Formula  Space group  Case  Functional  Volume [Å³ per atom]  measured
CaCdCo5Zn5  P3m1  -  MACE-MPA-0 (machine-learned potential)  15.1  -
CdO  Fm-3m  -  PBEsol  13.1  volume = 12.94 Å³/atom (diffraction)
zinc-blende SnC  F-43m  +0.8% uniaxial strain along [110]  PBEsol  16.0  -
Ni5Te8  P-3m1  -  PBE  21.9  -
CaNiO6Si2  C2/c  -  PBE  11.3  volume = 10.88 Å³/atom (diffraction)
Al2B4N5P  Cm  -  r²SCAN+rVV10  10.2  -
SiTe2  Ibam  -  LDA  30.9  -
GaAlAs2  P3m1  P3m1 order with 50% unlike pairs  MACE-MPA-0 (machine-learned potential)  23.6  -